Calculated properties

Within HSEsol+SOC, Ni₂AuCd (P4/mmm) (+1% uniaxial deformation along [100], cell otherwise fixed) is found to have a density of states within about 0.2 eV of the Fermi level of 0.332 states/eV per atom and a mean Fermi velocity of 6.396 10⁵ m/s. HgZn₃Se₂Te₂ (R3m) (+2% uniaxial deformation along [11̄00]) was studied in r²SCAN+D3(BJ), where its volume equals 26.9 Å³/atom. Within mBJ, In₂Al₂NP₃ (Amm2) ((001) in-plane biaxial strain of -1.5%) (remark: doubtful: the gap is so narrow that the bands may be crossed or inverted) is found to have a computed smallest direct gap of 0.017 eV. Within r2SCAN, SrNbNO₂ (P4mm) is found to have a computed smallest direct gap of 2.253 eV. As measured, SrNbNO2 (perovskite, I4/mcm) has a band gap of 1.8 eV (powder, UV-vis diffuse reflectance spectroscopy). Within GFN1-xTB (tight binding), InN (F-43m) is found to have a volume of 17.4 Å³/atom. Experimentally, InN (P63mc) has a volume of 15.39 Å³/atom (diffraction). Sr3In2SnGe (Imm2) was studied in vdW-DF3-opt2, where its volume equals 31.6 Å³/atom. Within WC, Rh7Sn (Fm-3m) (remark: doubtful) is found to have a density of states within about 0.2 eV of the Fermi level of 0.999 states/eV per atom. Within WC, Ba2ScBiO6 (Fm-3m) is found to have a volume of 14.6 Å³/atom.